Simulation summary

Task: estimate the rVV10 result for a sheet of InBiS in C2/m (1 layer).
Answer: ionization potential 4.85 eV

Task: estimate the HSE06 hybrid DFT result for a Hf dopant on an Y site in wakefieldite (yttrium orthovanadate) (1 in 6).
Answer: theoretical widest band gap in the vicinity of the Fermi level 4.103 eV and theoretical HOMO-LUMO gap 0.000 eV
Measurements on undoped YVO4 (zircon, I41/amd) find a band gap of 3.8 eV (single crystal, optical absorption and reflectance).

Task: estimate the HSE06 hybrid DFT result for Hf substituting for Nb in NbW4Mo in Amm2 (1 in 6).
Answer: DOS within ~0.4 eV of E_F 0.334 states/eV per atom

Task: estimate the HISS result for Co2YZn in R3m.
Answer: total magnetic moment per atom 0.76 μ_B/atom